Simulation summary

vdW-DF2 gives CuInSe2 in Pm (at 0.5 GPa) a min. optical phonon freq. at Γ (imag. as negative) of 16.72 cm^-1. r²SCAN predicts that SrCdSi in No. 119 has a DOS within ~0.2 eV of EF of 0.469 states/eV per atom, a directionally averaged bare plasma frequency of 2.962 eV, an ωp (basal plane) of 3.338 eV, a c-axis Drude plasma frequency of 2.007 eV, a direction-averaged resistivity scaling figure of merit (ρ0λ) of 25.88 10⁻¹⁶ Ω m² and an in-plane ρλ product of 20.25 10⁻¹⁶ Ω m². EAM (force field) gives WMo2 in No. 2 (under biaxial strain of +1.5% in the (010) plane) an E_strained − E_unstrained of 10.52 meV/atom and an average in-plane stress (tensile positive) of 6.987 GPa. r²SCAN predicts that HfNb2Pt in No. 131 has a DOS within ~0.2 eV of EF of 0.647 states/eV per atom. HSE predicts that NbRh2 in No. 65 has a cell volume per atom of 14.7 Å³ per atom. r²SCAN predicts that Tl2HSBr in No. 11 has a min. optical phonon freq. at Γ (imag. as negative) of 23.74 cm^-1, a relative permittivity εr (electronic contribution, averaged over directions) of 5.633 and a directionally averaged long-wavelength refractive index of 2.373. GGA-PBEsol predicts that AuIrS2 in No. 166 has an E_form of -0.35 eV atom⁻¹. LDA gives LaMg2Zn2 in No. 139 (remark: doubtful: it includes the strain energy of another functional's geometry) an E_form of -0.19 eV atom⁻¹. PET-MAD-S 1.6 (machine-learned potential) gives HfTi2Mg in P4/mmm a G_Hill of 28.50 GPa, a Young's modulus (Voigt–Reuss–Hill average) of 76.86 GPa, a stiffness matrix element C11 of 93.35 GPa, a stiffness matrix element C12 of 80.20 GPa, a stiffness matrix element C13 of 75.19 GPa and a stiffness matrix element C33 of 116.7 GPa. WC gives Li3NbSeTe3 in No. 160 a mh* (harmonic average over directions) of 0.347 mₑ. LDA predicts that CdSnBiSb in No. 24 has an E_form of 0.06 eV atom⁻¹. LDA predicts that NiZrF6 in No. 148 (remark: doubtful: it includes the strain energy of another functional's geometry) has an E_form of -3.06 eV atom⁻¹. HSE predicts that ordered YSb0.25As0.75 in No. 221 (remark: doubtful: it includes the strain energy of another functional's geometry) has an E_form of -1.67 eV atom⁻¹. Experiment gives unstrained SrO (Fm-3m) a highest zone-centre phonon of 227 cm⁻¹ (infrared dielectric response). r²SCAN predicts that rock-salt strontium oxide in No. 225 (under +2.4% shear between [001] and [110]) (remark: without LO-TO splitting) has a highest Γ-point phonon frequency of 218 cm^-1. GAM gives Hf2CN in Pnnm a cell volume per atom of 12.1 Å³ per atom. GGA-PBEsol gives Cu2AgVTe4 in P-42m a CBM effective mass of 1.75 mₑ.